DFT-PBEsol run on Sr2TiNbO6 (P4/mmm), -1.2% biaxial strain in the (110) plane finished: electronic DOS in a window of about ±0.2 eV centered on the Fermi energy = 0.203 states/eV per atom, elastic strain energy = 4.979 meV per atom, mean in-plane stress σ_∥ (positive = tensile) = -5.158 GPa
optB88-vdW run on ordered AgGaS0.5Se1.5 (P3m1) finished: computed energy gap = 0.00 eV
DFT (LDA) run on Mn2FeCo (Immm), +2.4% biaxial strain in the (001) plane finished: computed energy gap = 0.00 eV
GW (G0W0 from PBEsol) run on GeO2 (I41/amd) finished: computed minimum direct energy gap = 4.600 eV [experimental value: GeO2 (rutile, P42/mnm): band gap = 4.68 eV (10 K, optical absorption)]
GLLB-SC run on ordered CuGa0.5Al0.5Se2 (I-4), uniaxial strain ∥ [100]: +1.5% finished: hole eff. mass (directional harmonic avg.) = 0.309 m0
DFT-PBEsol run on rock salt scandium monosulphide finished: lattice parameter a = 5.146 angstrom, density = 3.755 g/cm3, mean nearest-neighbour distance = 2.573 angstrom [experimental value: a = 5.192 Å (Guinier powder X-ray diffraction), density = 3.66 g/cm³ (NaCl type, 298 K)]
DFT-PBE run on ordered Ta0.25Nb0.75N (C2), sheared by +2.25% between the [100] and [001] axes (remark: doubtful: the k-points may have missed a band edge, or a crossing of bands) finished: m_e* = 0.51 m0
DFT (r2SCAN) run on B8 aluminum monophosphide, under biaxial strain of +1% in the (0001) plane (remark: without LO-TO splitting) finished: maximum zone-center phonon frequency (no LO-TO splitting) = 458 cm⁻¹
DFT (r2SCAN) run on ordered Cd0.75Zn0.25Se (Pm), uniaxial strain ∥ [100]: +2.4% finished: cell volume per atom = 27.5 Å3/atom
DFT-PBEsol run on TaSi2C2Sn (P3m1) finished: density = 7.429 g/cm3, mean nearest-neighbour distance = 2.059 angstrom, lattice parameter a = 3.079 angstrom, c-axis lattice parameter = 10.34 angstrom, average of the 10 shortest interatomic distances from the Ta site = 2.992 angstrom
DFT (r2SCAN) run on Pb2TiSnO6 (R3m), on the lattice of Pb2ZrSnO6 finished: computed energy gap = 2.59 eV
rev-vdW-DF2 run on VReSe4 (P-6m2), pressure: 6 GPa finished: net magnetization = 0.00 μB per atom
PBE+D3(BJ) run on AlB3As4 (P-6m2) finished: computed energy gap = 0.34 eV
DFT-PBEsol run on Ti2CoCu (P4/mmm) finished: electronic DOS in a window of about ±0.2 eV centered on the Fermi energy = 1.305 states/eV per atom, average Fermi velocity = 2.424 10⁵ m/s
DFT-PBE run on ordered InGa0.5Al0.5O3 (Cm) finished: computed energy gap = 1.44 eV
DFT-PBEsol run on RuCuAl2 (P4mm) finished: electronic DOS in a window of about ±0.4 eV centered on the Fermi energy = 0.326 states/eV per atom
PBE+D3(BJ) run on matlockite-type bismuth(III) oxychloride, pressure: 4 GPa finished: computed energy gap = 2.76 eV [experimental value: BiOCl (tetragonal, P4/nmm) at ambient pressure: band gap = 3.44 eV (powder, UV-vis diffuse reflectance)]
PBE0@PBE run on wurtzite LiF (P63mc), +1% biaxial strain in the (0001) plane finished: computed energy gap = 10.56 eV [experimental value: unstrained LiF (Fm-3m): band gap = 13.6 eV (direct)]
hybrid DFT (HSE06) run on SrCoOTe (Cmcm) finished: maximum local spin moment = 0.690 μB
DFT-PBEsol run on Cd2HgZnS4 (Cm) finished: average first-shell bond length around the S site = 2.542 angstrom
optB88-vdW run on ScInSi2O7 (C2), pressure: 6 GPa finished: computed energy gap = 3.85 eV
hybrid DFT (HSE06) run on ordered Sn0.5Ge0.5Se (R-3m) (remark: doubtful: the gap is so narrow that the bands may be crossed or inverted) finished: computed energy gap = 0.02 eV
DFT (LDA) run on Pb2SnZrS2O4 (I4/m) finished: density = 7.656 g/cm3, mean nearest-neighbour distance = 2.301 angstrom, lattice parameter a = 5.684 angstrom, c-axis lattice parameter = 10.10 angstrom, average of the 8 shortest interatomic distances from the Pb site = 2.910 angstrom
DFT-PBEsol run on osmium diselenide (Pa-3), under biaxial strain of -2.4% in the (001) plane finished: density = 11.44 g/cm3, mean nearest-neighbour distance = 2.426 angstrom, shortest Os–neighbor distance in the first coordination shell = 2.426 angstrom, longest center-to-vertex distance in the Os coordination polyhedron = 2.461 angstrom, ε_⊥ (normal to the (001) plane) = 1.090 %